DFT results

Within GGA-PBE, trigonal ordered Cd0.25Zn0.75S in P3m1, #156 (lattice parameters set to MgZn3S4 values) is found to have a calculated band gap of 1.74 eV. Measurements on Cd0.25Zn0.75S (alloy, P63mc) find a band gap of 3.2 eV (film, optical absorption).

Ga2PAs in P-4m2 (on the lattice of In2PAs) was studied in HSE, where its calculated band gap equals 0.22 eV. Experiment gives unstrained GaP0.5As0.5 (alloy, F-43m) a band gap of 2.05 eV.